Gd<sub>2</sub>MgPd<sub>2</sub> [No. 127] by GGA-PBE => volume per atom 23.1 Å^3/atom
NpPd<sub>2</sub>Ge<sub>2</sub> [No. 139], treated as non-magnetic by r2SCAN meta-GGA => volume per atom 18.1 Å^3/atom
MgSn<sub>2</sub>F<sub>6</sub> [No. 14] by r2SCAN meta-GGA => volume per atom 17.4 Å^3/atom
CsCaFeTe<sub>3</sub> [No. 63] by r2SCAN meta-GGA => volume per atom 38.0 Å^3/atom
Li<sub>5</sub>Ba<sub>2</sub>Zr<sub>3</sub>N<sub>7</sub> [No. 160] by r2SCAN meta-GGA => volume per atom 12.3 Å^3/atom
Be<sub>2</sub>PN<sub>3</sub> [No. 20] by r2SCAN meta-GGA => volume per atom 7.8 Å^3/atom
Na2LiCuS2 [P-42m] by r²SCAN+rVV10 => volume per atom 18.0 Å^3/atom
Co<sub>2</sub>O<sub>3</sub> [No. 2] by r²SCAN+U => volume per atom 9.5 Å^3/atom
PbSn<sub>2</sub>F<sub>6</sub> [No. 2] by r²SCAN+rVV10 => volume per atom 16.7 Å^3/atom
SeS2 [C2], no spin by GGA-PBE => volume per atom 33.5 Å^3/atom
ScSb<sub>3</sub>F<sub>12</sub> [No. 8] by r²SCAN+D3 => volume per atom 14.2 Å^3/atom
K<sub>2</sub>NaTlF<sub>6</sub> [No. 225] by r2SCAN meta-GGA => volume per atom 16.4 Å^3/atom
YCo<sub>4</sub>Al [No. 180] by r2SCAN meta-GGA => volume per atom 14.5 Å^3/atom
Rb2CuCoBr6 [I4/mmm] by r²SCAN+rVV10 => volume per atom 27.7 Å^3/atom
Sr3Tm4O9 [R3] by r2SCAN meta-GGA => volume per atom 15.4 Å^3/atom
CuMnCrO4 [P2/m] by r²SCAN+U => volume per atom 12.0 Å^3/atom
double perovskite Sm<sub>2</sub>CoMnO<sub>6</sub> by r²SCAN+U => volume per atom 11.4 Å^3/atom
CaMg<sub>2</sub>GaN<sub>3</sub> [No. 186] by r2SCAN meta-GGA => volume per atom 12.6 Å^3/atom
La3OsIr2Ga3 [P-62m] by r2SCAN meta-GGA => volume per atom 21.0 Å^3/atom
LuOF [No. 129] by r²SCAN+rVV10 => volume per atom 12.5 Å^3/atom
BeB<sub>2</sub>O<sub>4</sub> [No. 9], treated as non-magnetic by GGA-PBE => volume per atom 6.8 Å^3/atom
Na<sub>2</sub>ZnSi<sub>2</sub>O<sub>6</sub> [No. 43] by r2SCAN meta-GGA => volume per atom 12.8 Å^3/atom [lab value: volume 12.87 Å³/atom (diffraction)]
KCuMn<sub>2</sub>O<sub>6</sub> [No. 63] by r²SCAN+U => volume per atom 13.7 Å^3/atom
Cs2AgI [R-3m] by HSE06 hybrid DFT => volume per atom 60.0 Å^3/atom